HSE06 run on Ga3 Ge3 H1 Li1 Na3 O13 (space group R3c) finished: calculated Eg^dir = 4.15 eV, calculated Eg (with SOC) = 4.14 eV
r2SCAN+U run on Ni3V2O8 (space group Cmce) finished: calculated Eg^dir = 2.93 eV [measured: band gap = 2.35 eV (Kagome staircase, commensurate antiferromagnetic state, single crystal, 1.6 K, optical absorption)]